formula	symmetry	case	method	remark	result	observed
A-type Ce2O3	-	-	DFT-LDA	-	lattice constant a 3.762 Å; lattice constant c 5.872 Å	a = 3.88, c = 6.06 Å (D5_2 type, trigonal)
trirutile CoSb2O6	-	-	r²SCAN+U, corrected for spin-orbit coupling	-	energy of formation -1.63 eV per atom	-
foordite Nb2SnO6	-	-	DFT-LDA	-	lattice constant a 16.947 Å; lattice constant b 4.835 Å; lattice constant c 5.494 Å; cell angle β 91.02 degrees	Nb2SnO6 (C2/c): a = 17.12 Å (film, 20 nm, X-ray diffraction, on the paper's own axes)
FeSiO3 orthopyroxene	-	-	r²SCAN+U	-	spin moment of Fe 3.48 μB	-
α-NbO2	-	-	PET-MAD (a learned potential that was trained on r²SCAN), at its own relaxed structure and not DFT's	-	volume 11.7 Å³ per atom	volume = 11.72 Å³/atom (diffraction)
2-MnP4	P-1	-	DFT (PBE)	-	volume 14.7 Å³ per atom	volume = 14.61 Å³/atom (diffraction)
chalcopyrite ZnGeP2	I-42d	on the r2SCAN structure	r²SCAN with independent particles and G0W0's gap, where absorption reaches 1 per μm	by direct transitions alone, 0.44 eV above the indirect gap	computed optical gap 2.43 eV	band gap = 2.2 eV (chalcopyrite, 298 K)
Pb4B2O10S	P21/c	based on the r2SCAN crystal structure	mBJ	-	computed band gap 4.34 eV	band gap = 4.03 eV (monoclinic)
spinel Ti2LiO4	-	-	optB86b-vdW	-	lattice constant a 8.386 Å	a = 8.391 Å (diffraction)
SrHfO3	Pnma	on the r2SCAN structure	r²SCAN with independent particles and HSE06's gap, where absorption reaches 1 per μm	-	computed optical gap 5.95 eV	SrHfO3 (Pnma): band gap = 6.1 eV (film, spectroscopic ellipsometry)
B1 KF	-	-	vdW-DF-cx	-	bulk modulus 30 GPa	bulk modulus = 30.5 GPa (NaCl structure, 298 K, adiabatic)
Au2Zr	I4/mmm	-	PBE+D3	-	net moment 0.00 μB per atom	-
chalcopyrite SnCdP2	-	-	DFT (PBE)	-	volume 26.2 Å³ per atom	-
Heusler MnRu2Si	Fm-3m	-	revPBE+D3	-	spin moment of Mn 2.88 μB	-
β-NaFeO2-type ZnGeN2	-	-	AM05	-	volume 11.3 Å³ per atom	volume = 11.40 Å³/atom (diffraction)
sphene (TiCaSiO5)	C2/c	-	r²SCAN+D4	-	energy of formation -3.37 eV per atom	TiCaSiO5 (sphene): formation enthalpy = -2603.3 kJ/mol (298 K)
scheelite WCaO4	-	geometry optimized at the r²SCAN-D4 level	r2SCAN meta-GGA	-	electronic permittivity 3.60	electronic permittivity = 3.75 (scheelite, along c)
CsCl-type RhHf	-	-	RPBE	-	net moment 0.00 μB per atom	-
tetragonal SrC2	I4/mmm	-	revTPSS	-	energy of formation -0.10 eV per atom	formation enthalpy = -18 kcal/mol (298 K)
CsCl-type CsI	Pm-3m	-	DFT-LDA	-	static permittivity 7.0	static permittivity = 6.31
SnGaKSe4	I222	-	vdW-DF2	-	volume 34.4 Å³ per atom	-
triclinic RuP4	-	-	PBE0	-	energy of formation -0.64 eV per atom	-
eulytine (Bi4Si3O12)	-	-	r²SCAN+D3	-	volume 14.2 Å³ per atom	volume = 14.28 Å³/atom (diffraction)
IrZr	Pm-3m	-	PBE0	-	volume 17.8 Å³ per atom	volume = 18.26 Å³/atom (diffraction)
spinel Cr2MnS4	-	-	MS2	-	net moment 0.14 μB per atom	saturation moment per atom = 0.186 μB (spinel, low temperature, canted Mn sublattice)
C14 Al2Zr	-	-	HSE06 hybrid DFT	-	volume 17.5 Å³ per atom	-
chalcopyrite MgSiP2	-	-	r2SCAN meta-GGA	-	energy of formation -0.53 eV per atom	-
normal spinel Al2MgO4	-	-	BEEF-vdW	-	lattice constant a 8.182 Å	a = 8.09 Å
Pb2V2O11Se2	P-1	based on the r2SCAN crystal structure	B3LYP	-	computed least direct gap 4.04 eV	-
β-AlLi	Fd-3m	-	HSEsol	-	lattice constant a 6.309 Å	a = 6.38 Å (δ (B32))
Cu3BiS3	P212121	-	HSE06 hybrid DFT	-	energy of formation -0.33 eV per atom	formation enthalpy = -209.9 kJ/mol (powder, 298 K, EMF with solid electrolyte)
pyrite-type ZnS2	-	-	PBE+D3	-	energy of formation -0.45 eV per atom	-